Calculated properties

When SrRhF₆ [Fm3̄m] is calculated with r2SCAN shifted to the HSE06 gap, the 589 nm absorption coefficient due to k-conserving transitions is 0.00 per μm and the ideal PCE at 0.5 μm absorber thickness (direct transitions only) is 0.9 %.
We ran r2SCAN meta-GGA on Ca₅Ga₂Al [I4/mcm] and found that its Ca-3d N(E_F) per eV per Ca atom is 0.36, its Ga-4s N(E_F) per eV per Ga atom is 0.007, its Ga-4p N(E_F) per eV per Ga atom is 0.76 and its Al-3p N(E_F) per eV per Al atom is 0.52.
We ran r2SCAN meta-GGA on TlTbW₂O₈ [C2/c] and found that its electron mass 18° off the c-axis is 1.1 m_0, its m_e* (18° from a*) is 2.8 m_0 and its electron effective mass m_e* along the b direction is 7.1 m_0.
When AgCu₃F₉ [P2₁/m] is calculated with r2SCAN meta-GGA (remark: metallic, and in good metals electrons carry most of the heat), the K/G is 2.07, the longitudinal speed of sound is 4.86 km/s, the transverse speed of sound is 2.64 km/s, the v_m is 2.94 km/s, the θ_Debye is 383 K and the minimal lattice thermal conductivity (k_min) is 1.1 W/m·K.
When BaPtIn [P213] is calculated with r2SCAN meta-GGA, the 5p-projected electron count per Ba site in the occupied bands is 6.0, the Ba 5p-band center vs. E_F (occupied states) is -13.96 eV, the 5d-projected electron count per Pt site in the occupied bands is 9.3, the Pt 5d-band center vs. E_F (occupied states) is -2.94 eV, the 5s-projected electron count per In site in the occupied bands is 1.5 and the In 5s-band center vs. E_F (occupied states) is -5.44 eV.
When C₂₅H₃₀Cl₂FeN₆O₈ [P1] is calculated with HSE06 hybrid DFT, the calculated energy gap is 3.67 eV.
When Y₂MnZnC [P4/mmm] is calculated with r2SCAN meta-GGA, the avg. Bader vol. (Y) is 16.2 Å³, the avg. Bader vol. (Mn) is 18.1 Å³, the avg. Bader vol. (Zn) is 29.5 Å³ and the avg. Bader vol. (C) is 15.6 Å³.
When Ce₃PuN₆ [P1̄] is calculated with r2SCAN meta-GGA, the energy above hull (E_hull) is 37 meV per atom, the cohesive energy per atom is 5.79 eV atom⁻¹, the ρ is 7.79 g/cm³ and the heat of formation with spin-orbit effects included is -1.455 eV atom⁻¹.
We ran r2SCAN meta-GGA on KInP₂S₇ [C2] and found that its average K Bader charge is 0.89 e, its average In Bader charge is 1.47 e, its average P Bader charge is 1.61 e and its average S Bader charge is -0.80 e.
We ran r2SCAN+rVV10 on C₃H₆Cl₄N₃O₂P₃ [Cmc2₁] and found that its atomic volume is 14.2 Å³/atom. When it is measured, the volume is 15.17 Å³/atom (293 K, diffraction).
When Y₂RhIr₃Si₄ [P4̄m2] is calculated with r2SCAN meta-GGA, the atomic volume is 16.6 Å³/atom.
When Zn₂SnTe₄ [P4̄2m] is calculated with r2SCAN+rVV10, the interband ε_2 at 0.5 eV is 1.7, the interband ε_2 at 0.75 eV is 1.6, the interband ε_2 at 1 eV is 2.0, the interband ε_2 at 1.25 eV is 2.2, the interband ε_2 at 1.5 eV is 3.1 and the interband ε_2 at 2 eV is 4.0.
We ran r2SCAN meta-GGA on Rb₂Zn₂TeO₆ [C2/m] and found that its calculated minimum direct band gap with spin-orbit coupling is 2.82 eV.
We ran r2SCAN meta-GGA on Rb₃CrH₆ [Fm3̄m] and found that its average Rb Bader charge is 0.80 e, its average Cr Bader charge is 1.26 e and its average H Bader charge is -0.61 e.
When Sr₈P₅H [I4̄] is calculated with r2SCAN+rVV10, the ΔE_f is -1.21 eV atom⁻¹.
When Cd₆FeO₈ [I4/mmm] is calculated with r2SCAN+U, the ab-plane hole mass is 0.78 m_0 and the m*_h,∥c is 2.2 m_0.
When Rh₂SnBi [P2₁/c] is calculated with r2SCAN meta-GGA, the density of states at the Fermi energy including spin-orbit interaction is 0.22 per eV per atom.
We ran r2SCAN meta-GGA on CrTi₅N₆ [C2/m] and found that its g(E_F) is 0.32 per eV per atom.
When C₁₇H₁₂FNO [P1̄] is calculated with r2SCAN+rVV10, the incompressibility is 12 GPa.
We ran r2SCAN meta-GGA on ScAuSn [P6₃mc] and found that its EFG V_zz (Sc) is 0.33 ×10²¹ V/m², its Sc-site field-gradient asymmetry parameter is 0.00, its magnitude of C_Q(Sc) is 1.77 MHz, its highest ν_NQR(Sc) is 0.378 MHz, its EFG V_zz (Sn) is 9.16 ×10²¹ V/m² and its Sn-site field-gradient asymmetry parameter is 0.00.
We ran r2SCAN meta-GGA on SrCu₂GeS₄ [P3₂21] and found that its EFG V_zz (Sr) is 3.55 ×10²¹ V/m², its Sr-site field-gradient asymmetry parameter is 0.20, its magnitude of C_Q(Sr) is 26.2 MHz, its highest ν_NQR(Sr) is 4.35 MHz, its EFG V_zz (Cu) is -2.26 ×10²¹ V/m² and its Cu-site field-gradient asymmetry parameter is 0.77.
We ran r2SCAN meta-GGA on SnBr2 [P63/m] and found that its r2SCAN band gap before spin-orbit correction is 2.77 eV. Measurements on SnBr2 (Pnma) find a band gap of 3.4 eV (powder, 300 K, diffuse reflectance).
When CoAl₁₂ [Im3̄] is calculated with r2SCAN meta-GGA, the 3d-projected electron count per Co site in the occupied bands is 8.0, the Co 3d-band center vs. E_F (occupied states) is -2.27 eV, the 3p-projected electron count per Al site in the occupied bands is 2.1 and the Al 3p-band center vs. E_F (occupied states) is -4.47 eV.
When C₇H₁₃N₃O₅ [P2₁] is calculated with HSE06 hybrid DFT, the calculated energy gap is 5.48 eV.